First-principles data

Crystal; Space group; Case; Method; Remark; Result; observed
MgScGaO4; Imma; -; LDA; -; electron effective mass 0.34 m_e; -
GaAl4Sb5; R3m; -0.75% biaxial strain in the (0001) plane; PBE; -; calculated minimum direct band gap 0.600 eV; Al0.8Ga0.2Sb (alloy, F-43m): band gap 1.49 eV (300 K, cast ingot, p-type 8.6e17 to 2.8e18 cm-3, optical)
ordered Sc0.5In0.5N; No. 156; at a pressure of 5 GPa; PET-OMat-S (machine-learned potential); -; "single-crystal elastic constant C44 48.06 GPa; ν (Hill average) 0.360; isotropic aggregate V_P 6.267 km s⁻¹; speed of sound (shear waves, polycrystal) 2.932 km s⁻¹; θ_D from the mean sound velocity 400.8 K"; -
bismuth triiodide; No. 147; (0001) in-plane biaxial strain of +3.6%; PBE+D3(BJ); -; electron effective mass 0.68 m_e; -
TaWMo2N2; P21/m; -; r2SCAN; -; electronic DOS in a window of about ±0.4 eV centered on the Fermi energy 0.311 states/eV per atom; -
cubic magnesium germanide; -; -; PBEsol; -; E_f -0.3 eV per atom; formation enthalpy -120 kJ/mol (most negative of the published measurements)
Ba4MnRe2O12; R-3m; -; r2SCAN; -; maximum site-projected spin moment 4.450 μ_B; -
Ga1 In2 Sb3 Se9; -; free-standing 2D crystal; LDA; doubtful; ionization energy 5.2 eV; -
tin platinum selenide SnPt2Se6; -; free-standing 2D crystal, biaxially strained in plane by +0.5%; PBEsol; -; calculated VBM–CBM gap 1.0 eV; -
sodium lanthanum yttrium oxide Na2LaYO4; No. 12; uniaxial strain ∥ [100]: -3%; PBEsol; -; volume 15 A^3/atom; -
ordered Mg0.5Zn0.5Cl2; No. 115; uniaxial strain ∥ [110]: -1%; r2SCAN+D3(BJ); -; "elastic strain energy 0.099 meV/atom; uniaxial tensile stress (negative in compression) -0.133 GPa"; -
Ge1 Hf1 O7 Y2; No. 8; -; PW91; -; electron effective mass 0.50 m_e; -
CoNiSi4; R-3m; +4.5% uniaxial strain along [0001]; LDA; -; electronic DOS in a window of about ±0.2 eV centered on the Fermi energy 0.210 states/eV per atom; -
Li5Ta4O8; F-43m; -; PBE; doubtful: a missing or small moment may come from starting with too little spin, or none; calculated VBM–CBM gap 0.0 eV; -
GeSi11; Pmm2; +3% uniaxial strain along [010], other dimensions held; LDA; doubtful: the gap is so narrow that the bands may be inverted; m_h* (harmonic average over directions) 0.213 m_e; -
ordered Sc0.5Ga0.5N; No. 115; -; PBEsol; -; "ρ 4.634 g/cc; ⟨d_NN⟩ 2.005 Å; cell length a 3.309 Å; lattice parameter c 4.671 Å; mean distance d_avg of the 4 nearest atoms from the Sc site 2.068 Å"; -
tantalum niobium carbide TaNb2C3; No. 10; -; PBEsol; -; volume 11 A^3/atom; -
VSn2S6; P-3m1; at 1 GPa; rev-vdW-DF2; -; volume 21 A^3/atom; -
titanium chromium oxide TiCrO2; No. 164; -; PBE; -; ⟨v_F⟩ 1.980 10⁵ m/s; -
ordered KTa0.5Nb0.5O3; No. 123; -; LDA; doubtful: it includes the strain energy of another functional's geometry; energy difference ΔE with respect to the Amm2 phase -1.71 meV/atom; -
zirconium platinum sulfide ZrPtS4; No. 10; uniaxial strain ∥ [010]: +3%; LDA; doubtful: it includes the strain energy of another functional's geometry; elastic strain energy 11.87 meV/atom; -
lead aluminum hafnium oxide PbAl2HfO6; No. 123; lattice parameters set to BaAl2HfO6 values; PBEsol; doubtful; m_h* (harmonic average over directions) 2.178 m_e; -
tantalum disulfide; -; free-standing 2D crystal; LDA; without LO-TO splitting; highest-frequency Γ mode without LO–TO splitting 398 1/cm; -
ordered TaTiSi1.5Ge0.5; No. 6; -; PBE; -; calculated VBM–CBM gap 0.0 eV; -
As1 O6 Sb1 Tl6; No. 8; -; r2SCAN; -; calculated minimum direct band gap 1.547 eV; -
marcasite-type RuSb2; Pnnm; -; PBE; -; "cell length a 6.018 Å; b 6.743 Å; lattice parameter c 3.224 Å; ρ 8.748 g/cc; ⟨d_NN⟩ 2.649 Å; shortest Ru–neighbor distance in the first coordination shell 2.649 Å"; a = 5.951, b = 6.674, c = 3.179 Å (diffraction, on the paper's own axes), density 9.063 g/cm³ (loellingite, 298 K)
aluminum niobium telluride AlNbTe2; No. 164; -; MACE-MPA-0 (machine-learned potential); -; "single-crystal elastic constant C44 24.13 GPa; ν (Hill average) 0.181; isotropic aggregate V_P 3.175 km s⁻¹; speed of sound (shear waves, polycrystal) 1.982 km s⁻¹; θ_D from the mean sound velocity 224.6 K"; -
tellurium; No. 51; -; PBE+D3(BJ); doubtful; "electronic DOS in a window of about ±0.2 eV centered on the Fermi energy 0.530 states/eV per atom; ⟨v_F⟩ 12.28 10⁵ m/s; energy difference ΔE with respect to the C2/m phase 0.99 meV/atom"; -
Ge3 S1 Se1 Te1; No. 156; -; PET-MAD-S 1.6 (machine-learned potential); doubtful: it relaxed to a cell whose proportions differ from the given one's by over 8%; "single-crystal elastic constant C44 31.87 GPa; ν (Hill average) 0.221; isotropic aggregate V_P 3.435 km s⁻¹; speed of sound (shear waves, polycrystal) 2.057 km s⁻¹; θ_D from the mean sound velocity 234.2 K"; -
rock-salt BaS; Fm-3m; -; PBE; -; calculated minimum direct band gap 2.353 eV; smallest direct gap 3.94 eV (NaCl type, single crystal, 2 K, direct gap at X point)
ordered GaSe0.5S0.5; No. 186; ε_biax = +1.5% in the (0001) plane, all other strains zero; revPBE+D3; -; "m_h* (harmonic average over directions) 0.315 m_e; elastic strain energy 3.779 meV/atom; direction-averaged in-plane stress σ_ip (positive for tension) 1.799 GPa"; -
tin platinum sulfide SnPtS4; -; free-standing 2D crystal, +2% uniaxial strain along the shortest lattice vector; PBEsol; -; ionization energy 6.2 eV; -